{"compound": "ZnGeAsP", "space_group": "Cc", "method": "HSE06 hybrid DFT", "calculated band-gap energy [eV]": 1.62}
{"compound": "GaCd4Pd3", "space_group": "I4/mcm, no. 140", "method": "r2SCAN meta-GGA", "mass density [g/cm^3]": 9.76, "decomposition energy ΔEd (compound minus competing phases) [meV per atom]": 69, "cohesive energy Ec [eV/atom]": 2.80, "total density of states (TDOS) at EF [per eV per atom]": 0.28}
{"compound": "LiSiC2", "space_group": "P-3m1, no. 164", "method": "r2SCAN meta-GGA", "enthalpy of formation [eV/atom]": 0.23}
{"compound": "HfYSi", "space_group": "P4/nmm, no. 129", "method": "r2SCAN meta-GGA", "enthalpy of formation [eV/atom]": -0.68}
{"compound": "WLi4O5", "space_group": "I4, no. 79", "method": "HSE06 hybrid DFT", "optical dielectric constant": 3.64, "frequency of the lowest Γ-point optical mode [1/cm]": 155, "frequency of the highest optical mode at the Γ point (LO–TO splitting included) [1/cm]": 884}
{"compound": "K2CsAs7P4", "space_group": "P-1, no. 2", "method": "r2SCAN+rVV10", "highest value of the Brillouin figure n⁷p²/(ρv) [10⁻⁹ m² s/kg]": 9626.9, "mean refractive index change per unit pressure [10⁻³ per GPa]": 127.14}
{"compound": "Pd3Sb", "space_group": "Cmcm", "method": "r2SCAN meta-GGA", "frequency of the lowest Γ-point optical mode [1/cm]": 47, "frequency of the highest optical mode at q = 0 neglecting LO–TO splitting [1/cm]": 211}
{"compound": "AuRhO2", "space_group": "P63/mmc", "system": "temperature: 300", "method": "r2SCAN meta-GGA", "largest eigenvalue of κ_lat (r2SCAN, phonon BTE, T = 300 K) [W m-1 K-1]": 79.59, "lowest principal lattice thermal conductivity at 300 K from the phonon Boltzmann equation with r2SCAN force constants [W m-1 K-1]": 62.89, "ratio of κL in the most conductive direction to that in the least conductive at 300 K (Boltzmann transport, r²SCAN)": 1.27, "isotopically pure average lattice thermal conductivity at 300 K (r2SCAN, BTE) [W m-1 K-1]": 74.12, "average frequency-normalised phonon linewidth at 300 K (Boltzmann transport, r2SCAN) [%]": 0.4, "coherence fraction κC/(κP + κC) at 300 K from r2SCAN BTE calculations [%]": 0.0}
{"compound": "PtBr2F", "space_group": "Immm, no. 71", "method": "r2SCAN+rVV10", "mass density [g/cm^3]": 7.02, "decomposition energy ΔEd (compound minus competing phases) [meV per atom]": 70, "cohesive energy Ec [eV/atom]": 3.13, "total density of states (TDOS) at EF [per eV per atom]": 0.32}
{"compound": "NbHgCsTe4", "space_group": "I-4, no. 82", "method": "r2SCAN meta-GGA", "mass density [g/cm^3]": 5.56, "decomposition energy ΔEd (compound minus competing phases) [meV per atom]": 30, "cohesive energy Ec [eV/atom]": 2.97}
{"compound": "CsGeAs3O6", "space_group": "R3, no. 146", "method": "r2SCAN meta-GGA", "atomic volume [A^3/atom]": 22.9}
{"compound": "MgCa3Li8F16", "space_group": "I4/mmm, no. 139", "method": "r2SCAN meta-GGA", "atomic volume [A^3/atom]": 10.2}
{"compound": "KAlSiTe4", "space_group": "I222", "method": "r2SCAN+rVV10", "mass density [g/cm^3]": 4.07, "decomposition energy ΔEd (compound minus competing phases) [meV per atom]": -14, "cohesive energy Ec [eV/atom]": 3.38}
{"compound": "LaH3F6", "space_group": "Pm-3, no. 200", "method": "HSE06 hybrid DFT", "atomic volume [A^3/atom]": 10.0}
{"compound": "SnGe2O6", "space_group": "P312, no. 149", "method": "r2SCAN meta-GGA", "average electron effective mass [m₀]": 0.20}
{"compound": "Cd5CuCa3", "space_group": "P-3m1, no. 164", "method": "DFT (PBEsol)", "net magnetization [Bohr magnetons per atom]": 0.00}
{"compound": "Mg2Li2Ge2Te5", "space_group": "P-3m1, no. 164", "method": "HSE06 hybrid DFT", "calculated band-gap energy [eV]": 1.22}
{"compound": "HgK4As2", "space_group": "R-3m, no. 166", "system": "temperature: 300", "method": "Boltzmann equation in PET-MAD, on a structure that the potential relaxed and DFT didn't", "off-diagonal share of the lattice thermal conductivity at 300 K in an MLIP-based BTE calculation [%]": 12, "relative contribution of four-phonon processes to the scattering of heat-carrying modes at 300 K, from the Boltzmann transport equation with a machine-learned potential [%]": 13, "Λ at κ_cum/κL = 0.5 (MLP-based phonon BTE, 300 K) [nm]": 16.2}
{"compound": "KCuSe", "space_group": "P63/mmc", "method": "HSE06 hybrid DFT", "atomic volume [A^3/atom]": 24.6, "experiment": "volume = 24.06 Å³/atom (diffraction)"}
{"compound": "YRhH", "space_group": "P4/mmm", "method": "r2SCAN meta-GGA", "atomic volume [A^3/atom]": 14.4}
{"compound": "wulfenite (MoPbO4)", "method": "r2SCAN+rVV10", "remark": "without LO-TO splitting", "ω_max(Γ) [1/cm]": 885, "experiment": "highest zone-centre phonon = 866 cm⁻¹ (powder, Raman)"}
{"compound": "Pb2TlSr", "space_group": "P4/mmm, no. 123", "method": "DFT (PBEsol)", "mass density [g/cm^3]": 9.83, "total density of states (TDOS) at EF [per eV per atom]": 0.58}
{"compound": "Cu2KRbH4", "space_group": "Imm2, no. 44", "method": "r2SCAN meta-GGA", "net magnetization [Bohr magnetons per atom]": 0.00}
{"compound": "Al7Ca3Li2", "space_group": "R-3m, no. 166", "method": "PBEsol with the coupling to phonons", "electronic heat capacity coefficient γel [mJ/(mol K²)]": 15.69}
{"compound": "Na2Li7As3", "space_group": "I4/mmm", "method": "r2SCAN meta-GGA", "mass density [g/cm^3]": 2.82, "cohesive energy Ec [eV/atom]": 2.55}
{"compound": "Al10SiO17", "space_group": "P6_3mc, no. 186", "method": "HSE06 hybrid DFT", "calculated band-gap energy [eV]": 6.64}
{"compound": "ZnLi2Br4", "space_group": "Pmn2_1, no. 31", "method": "r2SCAN+rVV10", "maximum thickness-mode coupling k_t² for longitudinal bulk acoustic waves [%]": 3.8, "largest d33 over all crystal orientations [pC/N]": 11.5, "highest longitudinal piezoelectric stress constant [C m⁻²]": 0.23, "max. clamped-film piezoelectric constant e31,f [C m⁻²]": 0.20, "maximum longitudinal piezoelectric voltage coefficient [mV m/N]": 239.1, "max. harvester FoM e31,f²/ε [GPa]": 0.9}
{"compound": "Mo2AsPTe2", "space_group": "P6_3mc, no. 186", "system": "no spin", "method": "r2SCAN+D4", "atomic volume [A^3/atom]": 21.6}
{"compound": "LiRhF4", "space_group": "I41md", "method": "Boltzmann equation in r2SCAN", "orientation-averaged phonon thermal conductivity at 300 K from r²SCAN Boltzmann transport calculations [W m-1 K-1]": 5.25}
{"compound": "GaLiNa2F6", "space_group": "R3, no. 146", "method": "HSE06 hybrid DFT", "calculated direct gap Eg^dir [eV]": 8.81}
{"compound": "TlIF6", "space_group": "R-3, no. 148", "method": "r2SCAN+rVV10", "mass density [g/cm^3]": 4.99, "cohesive energy Ec [eV/atom]": 2.85}
{"compound": "RhTcSi2", "space_group": "Fm-3m, no. 225", "method": "r2SCAN meta-GGA", "calculated band-gap energy [eV]": 0.00}